First-principles data

Formula  Symmetry  System  expt.  Functional  Remark  Result
hexagonal Fe₃AlGe₂  No. 191  -  -  r2SCAN  -  formation energy per atom -0.1 eV per atom
cubic Ni₃Fe₂TiO₈  No. 212  -  Ni1.5FeTi0.5O4 (alloy, spinel, Fd-3m): saturation moment per atom = 0.207 μB (from measurements above 20 K)  r²SCAN+U  the magnetic order is undecided  magnetization M 0.3 μ_B/atom
cubic LiMnPtSn  No. 216  -  -  r2SCAN  -  atomic volume 16 Å³ per atom
tetragonal BeInAlTe₄  No. 82  -  -  r²SCAN+rVV10  -  calculated density 5.19 g/cm³; energy above the convex hull of competing phases -3 meV per atom; cohesion energy 3.38 eV per atom
hcp indium metal  -  treated as non-magnetic  In (fct, I4/mmm): bulk modulus = 41.1 GPa  PBE  -  B_0 35 GPa
orthorhombic Cs₂LiVS₄  No. 70  -  -  PBE  -  formation energy per atom -1.2 eV per atom
hexagonal Ho₅Tl₄  No. 193  -  -  PBE  -  formation energy per atom -0.3 eV per atom
orthorhombic dilithium metasilicate (Li₂SiO₃)  No. 36  -  -  DD-r²SCANH  -  theoretical E_gap 9.6 eV
triclinic Ca₃(SO₄)₂(TeO₃)  No. 1  -  -  r2SCAN  -  calculated density 2.92 g/cm³; energy above the convex hull of competing phases 53 meV per atom; cohesion energy 4.95 eV per atom
tetragonal CsMnAs  No. 129  -  -  r2SCAN  -  calculated density 4.94 g/cm³; cohesion energy 2.92 eV per atom
A-type lanthanum(III) oxide  -  -  -  r2SCAN  -  constant-volume dP/dT at 300 K calculated with the r2SCAN functional 4.52 MPa/K
hexagonal RbNbS₂  No. 194  -  -  r2SCAN  -  atomic volume 21 Å³ per atom
monoclinic U₃P₃S  No. 9  -  -  r2SCAN  -  formation energy per atom -1.4 eV per atom
TbOF  R-3m  -  TbOF (phase not stated): density = 7.89 g/cm³  r2SCAN  -  calculated density 8.08 g/cm³; energy above the convex hull of competing phases -39 meV per atom
Al2SiO2N2  P2/m  -  Al2SiO2N2 (beta-sialon, P63/m): band gap = 5.0 eV (ceramic)  HSE06  -  theoretical smallest direct gap 5.37 eV
monoclinic NaYSi₂O₄(OH)₄  No. 4  -  -  r²SCAN+rVV10  -  magnetization M 0.0 μ_B/atom
monoclinic MgMn₂P₂  No. 11  -  -  r²SCAN+rVV10  -  maximum atomic magnetic moment μ_max 4.06 μ_B; J_s 0.00 T; lowest energy among non-FM spin configurations, referenced to FM -345 meV per magnetic atom
tetragonal BaPdF₄  No. 131  -  -  r²SCAN+rVV10  -  magnetization M 0.0 μ_B/atom
monoclinic KLiSi₂O₅  No. 4  -  -  r2SCAN  -  formation energy per atom -2.8 eV per atom
orthorhombic potassium tetrafluoroferrate(III) (KFeF₄)  No. 63  -  Néel temperature = 137 K  r²SCAN linear response, Monte Carlo  -  antiferromagnetic ordering temperature T_N from linear-response exchange parameters 195 K
tetragonal Ti₄CoBi₂  No. 140  -  -  r2SCAN  the magnetic order is undecided  maximum atomic magnetic moment μ_max 0.24 μ_B; J_s 0.00 T; Fermi-level spin polarization magnitude 0.0 %; lowest energy among non-FM spin configurations, referenced to FM -2 meV per magnetic atom
Rb2NbCl6  I4/mmm  -  -  r2SCAN  -  atomic volume 29 Å³ per atom
trigonal LiSc₂Al₃  No. 164  -  -  PBE  -  magnetization M 0.0 μ_B/atom
alpha-rubidium azide  -  -  -  HSE06  -  magnetization M 0.0 μ_B/atom